At the mTASK level, C$_{14}$H$_{4}$S$_{12}$ (P-1, No. 2) (-2% biaxial strain in the (001) plane) shows a computed smallest direct gap of 1.900 eV.
At the rVV10 level, Au$_{3}$AgPt$_{2}$Cr$_{2}$ (Fmmm, No. 69) shows a magnetic moment of 1.02 μB per atom.
At the PET-OMat-S (machine-learned potential) level, ZrAg$_{2}$MgSe$_{4}$ (I-4, No. 82) shows a bulk modulus of 45 GPa.
At the GGA-PBEsol level, In$_{3}$CuAg$_{4}$ (P3m1, No. 156) (+0.8% biaxial strain in the (11-20) plane) shows a volume of 18.5 Å³ per atom.
According to PET-OMAD-S (machine-learned potential), W$_{2}$Nb (Fd-3m, No. 227) (on the lattice of ZrW2) has a bulk modulus of 202 GPa.
At the PBEsol+DMFT level, B2 RuTi (-1.5% uniaxial strain along [111]) shows a largest lasting moment of a d shell in the paramagnet of 0.045 μB, a largest instantaneous moment of a d shell of 1.556 μB and a mass enhancement of the quasiparticles of 1.115.
At the rigid-ion Morse (force field) level, Sn$_{2}$ZnO$_{5}$ (C2/c, No. 15) shows a lowest optical phonon at the zone centre (negative if imaginary) of -69.35 cm⁻¹.
At the r2SCAN+D3(BJ) level, C11H15CuCl2N2O2 (P1) (remark: without LO-TO splitting) shows a highest zone-center phonon of 3567 cm⁻¹.
According to HSE06, delafossite CuScO$_{2}$ (R-3m, No. 166) has a volume of 12.9 Å³ per atom. In experiments on it, the volume is 12.75 Å³/atom (diffraction).
According to r²SCAN, AlCoRuZr (F-43m, No. 216) has a volume of 14.5 Å³ per atom.
At the r²SCAN level, Re$_{3}$Si (Fm-3m, No. 225) shows a density of states within about 0.2 eV of the Fermi level of 0.682 states/eV per atom, a mean Fermi velocity of 4.299 10⁵ m/s, a shear modulus (Hill average) of 64.15 GPa, a Young's modulus (Hill average) of 181.0 GPa, an elastic constant C11 of 413.2 GPa and an elastic constant C12 of 299.9 GPa.
At the PET-OMat-S (machine-learned potential) level, ordered Ba$_{0.25}$Ca$_{0.75}$S (Cmmm, No. 65) (remark: without LO-TO splitting) shows a highest zone-center phonon of 270 cm⁻¹.
At the BEEF-vdW level, Fe$_{4}$RuTi$_{5}$ (P4/mmm, No. 123) (+1.6% uniaxial strain along [110]) shows a density of states within about 0.2 eV of the Fermi level of 0.339 states/eV per atom, an energy relative to the unstrained cell of 2.220 meV/atom and a uniaxial stress, positive in tension of 3.685 GPa.
According to PET-MAD-S 1.6 (machine-learned potential), HgGaAlSe3Te (P1) has a volume of 27.9 Å³ per atom.
At the RPA@PBEsol level, Co$_{5}$Cr (P-62m, No. 189) (remark: doubtful: it includes the strain energy of another functional's geometry) shows a formation energy of 0.04 eV per atom.
According to GGA-PBEsol, Ir$_{3}$Fe (I4/mmm, No. 139) has a volume of 13.4 Å³ per atom.
According to MACE-MPA-0 (machine-learned potential), GaCu$_{2}$Ca (R-3m, No. 166) has a lowest optical phonon at the zone centre (negative if imaginary) of 58.86 cm⁻¹.
According to r²SCAN, Ba2Au4Zn3Ga (P-4m2) (+3% biaxial strain in the (001) plane) has a volume of 23.3 Å³ per atom.
According to SevenNet-0 (machine-learned potential), GaInO3 (Cmcm) has a volume of 10.7 Å³ per atom. As measured, GaInO3 (P63/mmc) has a volume of 11.42 Å³/atom (diffraction).
According to GGA-PBEsol, Hf5N4 (I4/m) (-2.4% biaxial strain in the (110) plane) (remark: doubtful: the k-mesh, or the interpolation on it, may be too coarse) has a density of states within about 0.2 eV of the Fermi level of 0.420 states/eV per atom.
At the r²SCAN level, CuHg2AlSe4 (I-42m) shows a formation energy of -0.49 eV per atom.
At the GGA-PBEsol level, Sn$_{2}$Co$_{2}$Au (Pmma, No. 51) shows a volume of 16.1 Å³ per atom.
At the MACE-MPA-0 (machine-learned potential) level, Mo4Ru3Al (Pmmm) (remark: without LO-TO splitting) shows a highest zone-center phonon of 287 cm⁻¹.
At the r²SCAN level, L12 FePd3 (Pm-3m) (at 2.5 GPa) (remark: doubtful) shows a mean Fermi velocity of 3.770 10⁵ m/s.